Simulation summary

We ran DFT (r2SCAN) on Ga_Al (site 1 of 6) in trigonal Al6Cu3Rh (space group P3m1, No. 156) (1 in 18) and found that its a-axis lattice constant is 4.138 Å, its lattice constant c is 9.976 Å, its average bond length at the dopant site (11 nearest neighbors) is 2.769 Å and its relative change in volume per atom is 0.009 %.
When Bi_Sn in trigonal Sn2Ga3PtCa3 (space group P31m, No. 157) (1 in 6) is calculated with DFT (r2SCAN), the a-axis lattice constant is 7.295 Å, the lattice constant c is 4.438 Å, the average bond length at the dopant site (9 nearest neighbors) is 3.121 Å and the relative change in volume per atom is 1.060 %.
In experiments on SnO2 (Pbcn), a = 4.714, b = 5.727, c = 5.214 Å (powder, X-ray diffraction, on the paper's own axes). We ran hybrid DFT (HSE06) on scrutinyite-type SnO2 and found that its a-axis lattice constant is 4.723 Å, its b is 5.736 Å and its lattice constant c is 5.225 Å.
When monoclinic ScLaGeO5 (space group C2/c, No. 15) is calculated with hybrid DFT (HSE06), the a-axis lattice constant is 6.891 Å, the b is 9.279 Å and the lattice constant c is 7.297 Å.